At the DFT (LDA) level, MoSi4W in P4/mmm, No. 123 shows a lattice constant a of 3.182 Å, a lattice constant c of 7.778 Å, a density of 8.268 g/cm³, a mean distance to the nearest neighbour of 2.575 Å and a shortest distance between two atoms of 2.557 Å. According to DFT-PBEsol, the (11-20) surface of SrZrBi2 in R-3m (8.6 Å film) has a mean distance to the nearest neighbour of 2.986 Å, a distance between the film's outermost nuclei of 7.007 Å and a shortest distance between two atoms of 2.840 Å. According to DFT-PBEsol, the (100) surface of MnP-type GePt in Pnma, No. 62 (11.5-Å-thick slab) has a work function of 4.86 eV. According to DFT-PBE, the (11-20) surface of CuPt-type AlInP2 (8.1-Å-thick slab) has a mean distance to the nearest neighbour of 2.405 Å, a distance between the film's outermost nuclei of 6.820 Å and a shortest distance between two atoms of 2.345 Å. According to DFT-PBEsol, the (11-20) surface of CuInO2 in R3m (3.4 Å film) has a surface energy of 0.64 J/m2. At the r²SCAN+D3(BJ)-ATM level, neutral Vac_N (site 3 of 8) in GeN8Si3Sn2 in Pm, No. 6 (28 atoms per supercell) (remark: doubtful) shows a theoretical widest gap near the Fermi level of 1.321 eV. At the revPBE level, the (0001) surface of hexagonal Si2Ta (10.9-Å-thick slab) (remark: doubtful: it includes the strain energy of another functional's geometry) shows a surface energy of 2.21 J/m2. According to DFT-PBE, the (010) surface of W3MoSi8 in Cmmm (11.8 Å film) has a density of states within about 0.2 eV of the Fermi level of 0.480 states/eV per atom. According to GW (G₀W₀@PBE), SnSi3O8 in C2/m has a theoretical band gap of 5.72 eV. According to DFT-PBE, the (100) surface of Cl5K4Na in C2/m, No. 12 (19.1-Å-thick slab) has a surface energy of 0.33 J/m2. According to LAK, the (010) surface of Al2GaInP4 in Cm, No. 8 (9.8-Å-thick slab) has a theoretical smallest direct gap of 1.841 eV. At the PBEsol+D3(BJ) level, rhombohedral Bi (remark: doubtful) shows a density of states within about 0.4 eV of the Fermi level of 0.248 states/eV per atom. According to DFT-PBEsol, MoPt2-type Pt2V in Immm, No. 71 has a density of states within about 0.2 eV of the Fermi level of 0.716 states/eV per atom and a mean Fermi velocity of 4.464 10⁵ m/s. At the DFT-PBE level, Mo_Ta (site 3 of 3) in C6NbTa5 in Pmmm, No. 47 (doped with 20% molybdenum) shows a lattice constant a of 3.158 Å, a lattice constant b of 4.460 Å, a lattice constant c of 9.467 Å, a mean distance from the doped site to its 6 nearest neighbours of 2.234 Å and a change in volume per atom of -1.117 %. According to PBE+D3(BJ), a two-dimensional crystal of Cl6RhTi in C2, No. 5 (layer number N = 1) (remark: doubtful: the cell's symmetry or starting geometry may have kept it from a lower structure) has an electron affinity of 5.17 eV. At the PBE+D3(BJ) level, a two-dimensional crystal of BiSbTe3 in Cm, No. 8 (2 layers thick) shows an ionization potential of 4.83 eV. At the DFT-PBE level, the (11-20) surface of BiSb in R3m (6.7 Å film) (remark: doubtful: it includes the strain energy of another functional's geometry) shows a surface energy of 0.44 J/m2. At the DFT-r2SCAN level, the (11-20) surface of Cu2IN2Sc in P-6m2, No. 187 (9.7-Å-thick slab) shows a density of states within about 0.2 eV of the Fermi level of 0.620 states/eV per atom. According to DFT (LDA), In2SSe in C2/m, No. 12 has a lowest optical phonon at the zone centre (negative if imaginary) of 40.99 cm⁻¹. Experiment gives Sr3As4 (Fdd2) a = 14.84, b = 17.89, c = 5.97 Å (diffraction, on the paper's own axes). At the DFT-PBEsol level, Sr3As4 in Fdd2 shows a lattice constant a of 14.72 Å, a lattice constant b of 17.77 Å, a lattice constant c of 5.933 Å, a density of 4.817 g/cm³, a mean distance to the nearest neighbour of 2.763 Å and a shortest distance between two atoms of 2.479 Å. According to DFT-PBE, the (001) surface of MgO3Si in C2/m, No. 12 (16.7-Å-thick slab) has an ionization potential of 6.03 eV. At the DFT-PBE level, Cd_In (site 2 of 4) in AlAs5In4 in R3m, No. 160 (doped with 8.33% cadmium) shows a lattice constant a of 4.307 Å, a lattice constant c of 52.72 Å, a mean distance from the doped site to its 4 nearest neighbours of 2.646 Å and a change in volume per atom of -0.381 %. At the DFT-PBEsol level, PtW in P4/mmm, No. 123 shows a density of states within about 0.2 eV of the Fermi level of 0.743 states/eV per atom and a mean Fermi velocity of 4.536 10⁵ m/s. At the DFT-r2SCAN level, Cd6Se5Te in P1, No. 1 shows a lattice constant a of 4.394 Å, a lattice constant b of 7.168 Å and a lattice constant c of 11.61 Å. According to MACE-MPA-0 (machine-learned potential), the (010) surface of CoFe3NiPd in Amm2, No. 38 (5.6-Å-thick slab) has a surface energy of 1.99 J/m2. According to DFT-PBE, a neutral H interstitial in GaAlP2 in P-4m2 (32-atom cell) has a largest shift of a host atom of 0.459 Å. In experiments on CNb (Fm-3m), the mean surface energy is 2.35 J/m². According to DFT-r2SCAN, the (110) surface of cubic CNb (7.9-Å-thick slab) has a surface energy of 3.26 J/m2. According to DFT-PBE, neutral Vac_C in CHf2Sn MAX phase (32 atoms per supercell) has a density of states within about 0.4 eV of the Fermi level of 0.435 states/eV per atom. Experimentally, NV (NaCl type, Fm-3m) has a band gap of 0 eV (a metal, no gap). At the WC level, WC-type NV shows a theoretical band gap of 0.00 eV. At the DFT-PBEsol level, Co2O6SnTi in R3, No. 146 shows a magnetic moment of 0.60 μB/atom. According to DFT-PBEsol, Pb substituting for Al in InGa2AlO6 in R3 (1 in 4) has a substitution energy of 6.90 eV. According to DFT-PBE, NaAg3Li4S4 in P-43m has a formation energy of -0.79 eV/atom.